Simulation summary

Formula  Symmetry  Case  Functional  Remark  Result  experimental value
La2ZnPbO6  P4/mmm, No. 123  -  GGA-PBEsol  doubtful: the gap is so narrow that the bands may be crossed or inverted  calculated bandgap energy 0.12 eV  -
monoclinic hafnium oxide  -  -  revPBE  -  V/N 11.9 A^3/atom  volume = 11.53 Å³/atom (diffraction)
YMg2  P6/mmm, No. 191  -  revTPSS  -  DOS at the Fermi level 0.706 states/eV per atom; average band velocity magnitude at EF 4.531 10⁵ m/s  -
HfNbB4  P6/mmm  -  GGA-PBEsol  -  DOS near EF (about ±0.2 eV) 0.225 states/eV per atom; VRH shear modulus G 239.5 GPa; Hill-averaged Young's modulus 559.7 GPa; elastic tensor component C11 615.0 GPa; elastic tensor component C12 103.4 GPa; elastic tensor component C13 155.7 GPa  Nb0.5Hf0.5B2 (alloy, P6/mmm): Young's modulus = 586 GPa (97.4% dense, micro-indentation at 3 N)
MgZnTe2  P-4m2  on the lattice of CdZnTe2  GGA-PBEsol  -  calculated bandgap energy 1.53 eV  -
LuY2N3  Immm, No. 71  -  MACE-MPA-0 (machine-learned potential)  -  minimum optical phonon frequency ω_min at the Γ point (imaginary modes negative) 125.1 cm^-1  -
SbI3Cl8  P-1, No. 2  -  PBE+D3(BJ)  doubtful  static relative permittivity 7.3  -
zinc oxide  -  [0001] axis strained uniaxially by -1.2%  GW (G₀W₀@PBEsol)  -  calculated bandgap energy 1.92 eV  unstrained ZnO (adamantine, P63mc): band gap = 3.3 eV (300 K)